[PBE] orthorhombic CrNiTe2 (010) surface in No. 44, d_slab = 17.1 Å: avg. NN distance r_NN = 2.649 Å, slab thickness between the outermost nuclei = 16.86 Å, minimum atomic pair distance r_min = 2.580 Å
[r2SCAN+rVV10] rhombohedral InAl4P3As2 (11-20) surface in No. 160, d_slab = 6.0 Å (remark: doubtful: it includes the strain energy of another functional's geometry): γ_surf = 1.04 J m⁻²
[PBEsol] rhombohedral NaLiNb2O6 in No. 146, lithium-site magnesium, on 1 of 4 sublattice sites: unit-cell edge length a = 5.333 Å, lattice constant c = 13.79 Å, mean dopant–neighbour distance over the 6 closest atoms = 2.152 Å, volume change per atom = -0.197 %
[PBE] tetragonal LiRh2Si2 in No. 127: mean density of states in a window of roughly ±0.4 eV centred on E_F = 0.264 states/eV per atom
[PBE] body-centered tetragonal indium: mean atomic volume = 27.1 Å³ per atom [observed: volume = 25.49 Å³/atom (diffraction)]
[BLYP] trigonal TiMoN2 (10-10) surface in No. 164, d_slab = 9.8 Å (remark: doubtful: it includes the strain energy of another functional's geometry): γ_surf = 1.43 J m⁻²
[PBE] Ruddlesden–Popper Sr3Ti2O7 in I4/mmm, neutral Ti vacancy, 24-atom cell: net spin magnetisation per cell = 4 μ_B, largest local spin magnetic moment μ_spin = 0.621 μ_B
[PBE] tetragonal LaZnPO in No. 129, zinc-site aluminum, -2.4% biaxial strain in the (001) plane (indexed on the ordered cell), 1 in 8 (remark: doubtful): net spin magnetisation per cell = 0.154 μ_B, largest local spin magnetic moment μ_spin = 0.007 μ_B
[PBEsol] hexagonal In2GaAlO6 in No. 187, neutral oxygen vacancy (next to 1 Al), 30-atom simulation cell: calculated largest spacing between adjacent energy levels near the Fermi level = 0.935 eV, calculated gap between the highest occupied and lowest unoccupied levels = 0.516 eV
[HSE06@PBE] α-alumina in No. 167: calculated E_gap = 7.69 eV [observed: band gap = 8.8 eV (α, 300 K)]
[PBE] orthorhombic Ni2GaAs (100) surface in No. 31, d_slab = 10.4 Å: work function Φ = 4.64 eV
[PBE+D3(BJ)] rhombohedral Rb2Sn2O3 in No. 166: calculated E_gap = 1.07 eV
[r2SCAN+D3(BJ)] monoclinic W2SSe3 in No. 12: directionally averaged hole effective mass (harmonic mean) = 0.798 m_0
[HSE06] wurtzite indium antimonide (10-10) surface, d_slab = 4.0 Å: EA = 3.52 eV [observed: InSb (cubic, F-43m): electron affinity = 4.59 eV]
[PBEsol] Mg5S4Se in R3m, (11-20) surface, 6.0 Å film: valence band maximum below the vacuum level = 5.98 eV
[LDA] CrCo3O8 in R-3m, sheet, 2 layers: calculated E_gap = 0.00 eV
[PBEsol] trigonal Cd2ZnSe3 in No. 156: unit-cell edge length a = 4.177 Å, lattice constant c = 20.71 Å
[PBE] tetragonal Y6GaC2Pb in No. 123: mean density of states in a window of roughly ±0.4 eV centred on E_F = 0.291 states/eV per atom
[PET-MAD-S 1.6 (machine-learned potential)] trigonal Hg2Zn2S3Se (11-20) surface in No. 156, d_slab = 8.2 Å: γ_surf = 0.27 J m⁻²
[PBE] ZrSSe, neutral sulfur vacancy (site 2 of 3) in a sheet, 24-atom simulation cell: work function Φ = 4.94 eV
[HSE03] tetragonal Sc4InN5 in No. 87: calculated largest spacing between adjacent energy levels near the Fermi level = 1.774 eV, calculated gap between the highest occupied and lowest unoccupied levels = 1.774 eV
[HSE06@PBE] cubic CsKS (110) surface in No. 216, d_slab = 8.2 Å: EA = 1.45 eV
[HSE06@PBE] monoclinic GaAlO3 (100) surface in No. 12, d_slab = 17.3 Å: EA = 2.90 eV
[SevenNet-l3i5+D3(BJ) (machine-learned potential)] orthorhombic silver aluminate in No. 33: enthalpy of formation = -1.91 eV/atom
[PBE+D3(BJ)] zinc-blende ZnS in F-43m, (110) surface, 9.5 Å film: γ_surf = 0.68 J m⁻²
[PBE] Sc3In2N5 in Immm, (010) surface, 9.1 Å film: valence band maximum below the vacuum level = 4.10 eV
[LDA] trigonal Hf2CN in No. 164: enthalpy of formation = -1.49 eV/atom
[r2SCAN] rhombohedral SrAg4SbBi in No. 160: mean density of states in a window of roughly ±0.4 eV centred on E_F = 0.148 states/eV per atom
[LDA] orthorhombic TaNb2C3 in No. 71, tantalum-site lead, biaxially strained by +2% in the (001) plane ({110} in cubic notation), substituted fraction 1/5: substitution energy = 7.38 eV
[PBE] rhombohedral PbSnSSe in No. 160 (remark: doubtful: it includes the strain energy of another functional's geometry): enthalpy of formation = -0.47 eV/atom
[r2SCAN] trigonal TiV3Al2C2 (11-20) surface in No. 156, d_slab = 5.8 Å: work function Φ = 3.74 eV
[PBEsol] rock-salt PbSe in Fm-3m, (001) surface, 9.3 Å film: calculated E_gap = 0.68 eV [observed: bulk PbSe (NaCl type, Fm-3m): band gap = 0.26 eV (at L)]